DFT results

At the CHGNet 0.3.0 (machine-learned potential) level, cubic perovskite RbMnF3 (Pm-3m) (+3% uniaxial strain along [110]) shows an atomic volume of 16 Å3/atom. At the DFT-PBE level, RuNiCu (P3m1, trigonal) shows a DOS near EF (about ±0.2 eV) of 1.135 states/eV per atom. At the DFT-PBEsol level, TiSn3S8 (R-3m, rhombohedral) (+1% uniaxial strain along [1-100]) shows an energy relative to the unstrained structure of 0.362 meV/atom and an axial stress under uniaxial loading (tensile positive) of 0.615 GPa. According to SevenNet-l3i5 (machine-learned potential), SrScIr4 (F-43m, cubic) has a wavenumber of the lowest-lying optical phonon at the Brillouin zone centre (negative if imaginary) of 78.30 cm^-1. According to DFT-PBE, a nanosheet of NbWReS6 (-1% uniaxial strain in its plane, at right angles to a shortest lattice vector) has an E_vac − E_VBM of 5.7 eV. At the DFT-r2SCAN level, Ag3Sn (P-6m2, hexagonal) (at 2.5 GPa) shows an atomic volume of 19 Å3/atom. Experimentally, Ag3Sn (Pmmn) at ambient pressure has a volume of 18.49 Å³/atom (diffraction). According to WC, a nanosheet of iron selenide (+1.5% biaxial strain in its plane) (remark: doubtful) has a DOS near EF (about ±0.2 eV) of 0.664 states/eV per atom. At the MACE-MPA-0+D3(BJ) (machine-learned potential) level, W2SSe2Te (Cm, monoclinic) shows an atomic volume of 21 Å3/atom. According to DFT-r2SCAN, RuIrCo (Imm2) has a DOS near EF (about ±0.2 eV) of 1.041 states/eV per atom, an avg. Fermi velocity vF of 4.101 10⁵ m/s, a spin polarization near the Fermi level of -21.62 % and a largest atomic spin magnetic moment of 1.640 Bohr magnetons. According to DFT-PBEsol, MgCd2ZnS4 (Pm, monoclinic) has a speed of sound (shear waves, polycrystal) of 2.224 km s⁻¹ and a θD from elastic constants of 263.1 K. At the DFT (LDA) level, ordered InSb0.25As0.75 (P-43m, cubic) shows a Voigt–Reuss–Hill shear modulus of 25.24 GPa, an isotropic Young's modulus in the Voigt–Reuss–Hill (VRH) scheme of 65.81 GPa, a stiffness matrix element C11 of 78.27 GPa, a stiffness matrix element C12 of 44.81 GPa, a stiffness matrix element C44 of 33.24 GPa and an isotropic Poisson ratio (VRH) of 0.304. According to DFT-PBE, InAlBN3 (P3m1, trigonal) has an atomic volume of 11 Å3/atom. According to HSE06@PBE, perovskite potassium zinc fluoride (Pm-3m, cubic) (-2.25% uniaxial strain along [001]) has a calculated energy band gap of 6.3 eV. According to PBE+D3(BJ), ordered CdSe0.5Te0.5 (R3m, rhombohedral) (+3% biaxial strain in the (0001) plane) has an atomic volume of 33 Å3/atom. At the vdW-DF-C09 level, Pb2ZrSnO6 (P4mm) shows an atomic volume of 14 Å3/atom. At the MACE-MPA-0 (machine-learned potential) level, ordered PbGe0.5Si2.5 (Cm, monoclinic) shows a Voigt–Reuss–Hill shear modulus of 15.72 GPa, an isotropic Young's modulus in the Voigt–Reuss–Hill (VRH) scheme of 42.67 GPa, an isotropic Poisson ratio (VRH) of 0.357, a vL (polycrystal) of 3.709 km s⁻¹, a speed of sound (shear waves, polycrystal) of 1.746 km s⁻¹ and a θD from elastic constants of 199.4 K.